Computed values

Measurements on unstrained MgSiO3 (enstatite, Pbca) find a band gap of 8.8 eV (300 K, normal-incidence specular reflectance). According to HSE06@PBE, LiNbO3-type magnesium metasilicate (uniaxial strain ε = +3% along [0001]) has a calculated smallest direct gap of 6.588 eV. According to revPBE+D3, a two-dimensional (2D) nanosheet of aluminum nitride (AlN) has a calculated smallest direct gap of 4.323 eV. At the rev-vdW-DF2 level, Mo4SeTe7 (Pm, #6) shows a calculated smallest direct gap of 0.798 eV. At the HSE level, Mg2CrMoO8 (Amm2, #38) (uniaxial strain ε = -0.75% along [100]) (remark: doubtful: the run may have ended in a false, metastable or unconverged electronic or spin state) shows a calculated smallest direct gap of 3.897 eV. According to r2SCAN+D3(BJ)-ATM, Al4B4N4As3P (P-6m2, #187) (+1.5% (0001) biaxial strain) has a calculated smallest direct gap of 0.609 eV. Experiment gives WO3 (P21/c) a smallest direct gap of 3.5 eV (direct optical gap, photoelectrochemical). According to GGA-PBEsol, hexagonal WO3 (P6/mmm) has a calculated smallest direct gap of 1.294 eV. At the PBE0@PBE level, antifluorite Rb2Se (Fm-3m) (+2.4% biaxial strain in the (110) plane) shows a calculated smallest direct gap of 3.477 eV. According to GW (G0W0@PBEsol), Cd2SSe (P-4m2, #115) has a calculated smallest direct gap of 1.238 eV. According to HSE06@PBE, Sr2ZnN2 (I4/mmm, #139) (+1% (001) biaxial strain) has a calculated smallest direct gap of 1.782 eV. As measured, RuSi (P213) has a band gap of 0.26 eV (electrical transport). According to HSE, FeSi-type ruthenium monosilicide (P213, #198) (remark: doubtful: the step to a band edge, which was taken from another method's bands, may not hold here) has a calculated smallest direct gap of 0.702 eV. According to HSE06@PBE, MgCdZn2O4 (Amm2, #38) (uniaxial strain ε = +0.75% along [010]) has a calculated smallest direct gap of 2.227 eV. At the HSE06@PBE level, bismuth selenochloride (BiSeCl) (Pnma, #62) (+1.12% shear, axes [010] and [001]) shows a calculated smallest direct gap of 2.418 eV. According to B3LYP, MgHgCl4 (P-4m2, #115) has a calculated smallest direct gap of 3.967 eV. Experiment gives RbCl (rocksalt, Fm-3m) at ambient pressure a band gap of 8.2 eV (80 K, direct, Γ15(3/2)-Γ1 interband threshold, optical absorption). At the MS2 level, B1 rubidium chloride (under 0.5 GPa) shows a calculated smallest direct gap of 5.696 eV. According to r²SCAN, Sc2InN3 (P4/mmm, #123) (uniaxial strain ε = +1.5% along [001]) has a calculated smallest direct gap of 0.758 eV. As measured, WSSe (alloy, P63/mmc) has an optical gap of 1.77 eV (1 layer, micro-photoluminescence peak). At the PBE+D3(BJ) level, WSSe (P-3m1, #164) (-2.4% (0001) biaxial strain) shows a calculated smallest direct gap of 1.873 eV. According to HSE06@PBE, cubic K2Sn2O3 has a calculated smallest direct gap of 1.817 eV. At the optB88-vdW level, Ba2ZrTiO6 (P4/mmm) (+3.6% shear strain between [100] and [001]) shows a calculated smallest direct gap of 1.905 eV. According to HSE06@PBE, Li6Hf2S7 (C2/c, #15) has a calculated smallest direct gap of 2.993 eV. According to r2SCAN0, NaLaSn2O6 (Fm-3m, #225) has a calculated smallest direct gap of 4.758 eV. According to HSE06@PBE, BaFBr (P4/nmm, #129) (at the lattice parameters of SrFBr) has a calculated smallest direct gap of 5.470 eV. At the PBE0@PBE level, GaAl3PAs3 (Cm, #8) (uniaxial strain ε = +0.8% along [010]) shows a calculated smallest direct gap of 2.767 eV. In the lab, unstrained CeO2 (fluorite, Fm-3m) shows a smallest direct gap of 3.37 eV (powder, diffuse reflectance). According to HSE, ceria (CeO2) (Fm-3m) (+4.5% uniaxial strain along [111], other dimensions held) has a calculated smallest direct gap of 3.410 eV. According to PBE0@PBE, Ag2AlGaSe4 (I-4, #82) has a calculated smallest direct gap of 2.301 eV. According to HSE06@PBE, Li2TaNbO6 (R3, #146) (-0.75% (0001) biaxial strain) has a calculated smallest direct gap of 6.031 eV. Measurements on InAs (wurtzite, P63mc) find a band gap of 0.48 eV (nanostructure, 10 K, polarized photocurrent spectroscopy). According to HSE, wurtzite indium arsenide has a calculated smallest direct gap of 0.237 eV. According to r²SCAN, InGa2As3 (Imm2) (at 1.5 GPa) has a calculated smallest direct gap of 0.663 eV. According to PW91, Pb2ZrSnO6 (I4mm, #107) has a calculated smallest direct gap of 2.639 eV. Experiment gives NaBr (Fm-3m) at ambient pressure a band gap of 7.4 eV. At the GLLB-SC level, rock-salt NaBr (Fm-3m) (at 6 GPa) shows a calculated smallest direct gap of 8.206 eV. Experimentally, ZrO2 (tetragonal, P42/nmc) has a smallest direct gap of 5.87 eV (film, nanostructure, 5 nm layers in Al2O3 nanolaminate, Al2O3 absorption subtracted, optical transmission and reflection). At the GW (G0W0@LDA) level, ZrO2 (P42/nmc) (+1.6% uniaxial strain along [100], other dimensions held) shows a calculated smallest direct gap of 5.731 eV. Experiment gives unstrained Cu2O (cubic cuprite, Pn-3m) a band gap of 2.17 eV (4 K, optical spectroscopy). At the WC level, cuprous oxide (Cu2O) (Pn-3m, #224) (+1.2% (001) biaxial strain) shows a calculated smallest direct gap of 0.458 eV. According to HSE06@PBE, In3GaP2As2 (Cm, #8) has a calculated smallest direct gap of 0.848 eV.